Within PET-OMAD-S (machine-learned potential), hcp elemental cadmium (-3% (0001) biaxial strain) is found to have a frequency of the lowest Γ-point optical mode (negative values denote imaginary frequencies) of 41.51 cm-1.

In experiments on unstrained Si3N4 (P63/m), the electronic permittivity is 4. Within GGA-PBEsol, beta-trisilicon tetranitride [P63/m, hexagonal] (uniaxial [0001] strain of -1%) is found to have a frequency of the lowest Γ-point optical mode (negative values denote imaginary frequencies) of 176.4 cm-1 and a relative permittivity εr (electronic contribution, averaged over directions) of 4.298.

Within GGA-PBEsol, L10 NiFe [P4/mmm] (-1.5% biaxial strain in the (100) plane) is found to have a frequency of the lowest Γ-point optical mode (negative values denote imaginary frequencies) of 221.6 cm-1.

Within GGA-PBEsol, marcasite-type ruthenium diantimonide (+2% (001) biaxial strain) is found to have a frequency of the lowest Γ-point optical mode (negative values denote imaginary frequencies) of 86.00 cm-1.

La2CdGa [Amm2, orthorhombic] was studied in PET-OMAD-S (machine-learned potential) (remark: doubtful: it relaxed to a cell whose proportions differ from the given one's by over 8%), where its frequency of the lowest Γ-point optical mode (negative values denote imaginary frequencies) equals 44.74 cm-1.

Within GGA-PBEsol, YSc2InN4 [P2/m, monoclinic] is found to have a frequency of the lowest Γ-point optical mode (negative values denote imaginary frequencies) of 113.4 cm-1.

Within PET-OMAD-S (machine-learned potential), NbP [I41md] is found to have a frequency of the lowest Γ-point optical mode (negative values denote imaginary frequencies) of 170.8 cm-1.

Within PET-MAD-S 1.6 (machine-learned potential), In3PAsSb [Imm2, orthorhombic] is found to have a frequency of the lowest Γ-point optical mode (negative values denote imaginary frequencies) of 47.44 cm-1.

HfNb2O6 [P-3m1, trigonal] was studied in MACE-MPA-0 (machine-learned potential), where its frequency of the lowest Γ-point optical mode (negative values denote imaginary frequencies) equals 78.60 cm-1.

Within PET-MAD-S 1.6 (machine-learned potential), ordered Ga0.5Al0.5Sb [P3m1, trigonal] is found to have a frequency of the lowest Γ-point optical mode (negative values denote imaginary frequencies) of 49.16 cm-1.

ordered NiGe0.25Si0.75 [P21, monoclinic] was studied in GFN1-xTB (tight binding) (remark: doubtful: it relaxed to a cell whose proportions differ from the given one's by over 8%), where its frequency of the lowest Γ-point optical mode (negative values denote imaginary frequencies) equals 72.07 cm-1.

Within GGA-PBE, GaBAs2 [R3m, rhombohedral] is found to have a frequency of the lowest Γ-point optical mode (negative values denote imaginary frequencies) of 80.75 cm-1.

Within PET-OMat-S+D3(BJ) (machine-learned potential), ZrGe5N8 [R-3m, rhombohedral] is found to have a frequency of the lowest Γ-point optical mode (negative values denote imaginary frequencies) of 84.60 cm-1.

Within PET-MAD-S 1.6 (machine-learned potential), RuPt [R-3m, rhombohedral] (+0.5% (0001) biaxial strain) is found to have a frequency of the lowest Γ-point optical mode (negative values denote imaginary frequencies) of 120.8 cm-1.

CsHClF [Ima2] was studied in GGA-PBEsol, where its frequency of the lowest Γ-point optical mode (negative values denote imaginary frequencies) equals 36.16 cm-1, its relative permittivity εr (electronic contribution, averaged over directions) equals 2.373 and its isotropically averaged refractive index n(λ → ∞) equals 1.540.

NbSe2 [R-3m] was studied in PBE+D3(BJ), where its frequency of the lowest Γ-point optical mode (negative values denote imaginary frequencies) equals 147.2 cm-1.

Within PET-OMat-S+D3(BJ) (machine-learned potential), 2H-gallium(III) antimonide is found to have a frequency of the lowest Γ-point optical mode (negative values denote imaginary frequencies) of 36.25 cm-1.

Sn2ZnH6 [I4/mmm, tetragonal] was studied in GGA-PBEsol, where its frequency of the lowest Γ-point optical mode (negative values denote imaginary frequencies) equals -265.4 cm-1.

Within SevenNet-0 (machine-learned potential), B1 indium mononitride (+0.75% (001) biaxial strain) is found to have a frequency of the lowest Γ-point optical mode (negative values denote imaginary frequencies) of 229.8 cm-1.

ReO3 (rhenium(VI) oxide) [P6322, hexagonal] (-3% (0001) biaxial strain) was studied in MACE-MPA-0 (machine-learned potential), where its frequency of the lowest Γ-point optical mode (negative values denote imaginary frequencies) equals 183.5 cm-1.

hexagonal diamond (carbon) (-1% (0001) biaxial strain) was studied in SCC-DFTB (tight binding), where its frequency of the lowest Γ-point optical mode (negative values denote imaginary frequencies) equals 576.3 cm-1.

Within EAM (force field), NiCuAl2 [P3m1, trigonal] (remark: doubtful: it relaxed to a cell whose proportions differ from the given one's by over 8%) is found to have a frequency of the lowest Γ-point optical mode (negative values denote imaginary frequencies) of 85.07 cm-1.

Within PET-MAD-S 1.6 (machine-learned potential), Li2AuGa [F-43m, cubic] is found to have a frequency of the lowest Γ-point optical mode (negative values denote imaginary frequencies) of 126.7 cm-1.

Li3BiO4 [Pmn21, orthorhombic] was studied in PET-MAD-S 1.6 (machine-learned potential), where its frequency of the lowest Γ-point optical mode (negative values denote imaginary frequencies) equals 70.72 cm-1.

Ba2ZrSnO6 [Fm-3m] (at 6 GPa) was studied in MACE-MPA-0 (machine-learned potential), where its frequency of the lowest Γ-point optical mode (negative values denote imaginary frequencies) equals 20.94 cm-1.

Within GGA-PBE, TaW [Cmme, orthorhombic] is found to have a frequency of the lowest Γ-point optical mode (negative values denote imaginary frequencies) of 89.66 cm-1.

Within GGA-PBEsol, Sr2NCl [R-3m] (+2% biaxial strain in the (0001) plane) is found to have a frequency of the lowest Γ-point optical mode (negative values denote imaginary frequencies) of 104.7 cm-1, a relative permittivity εr (electronic contribution, averaged over directions) of 4.820 and an isotropically averaged refractive index n(λ → ∞) of 2.195.

marcasite-type iron diselenide [Pnnm, orthorhombic] (-1% (010) biaxial strain) was studied in LDA+U, where its frequency of the lowest Γ-point optical mode (negative values denote imaginary frequencies) equals 146.6 cm-1.

Within GGA-PBEsol, rock-salt NaBr [Fm-3m] (+4.5% biaxial strain in the (001) plane, other dimensions held) is found to have a frequency of the lowest Γ-point optical mode (negative values denote imaginary frequencies) of 88.17 cm-1.

Al3PAs2 [Imm2, orthorhombic] (at p = 6 GPa) was studied in GGA-PBE, where its frequency of the lowest Γ-point optical mode (negative values denote imaginary frequencies) equals 86.62 cm-1.

Within PET-MAD-S 1.6 (machine-learned potential), GeS2 (germanium disulphide) [Pa-3, cubic] is found to have a frequency of the lowest Γ-point optical mode (negative values denote imaginary frequencies) of 33.10 cm-1.

CdZn3S3Se [Cm, monoclinic] (-0.8% (001) biaxial strain) was studied in GGA-PBE, where its frequency of the lowest Γ-point optical mode (negative values denote imaginary frequencies) equals 50.99 cm-1, its relative permittivity εr (electronic contribution, averaged over directions) equals 6.248 and its isotropically averaged refractive index n(λ → ∞) equals 2.500.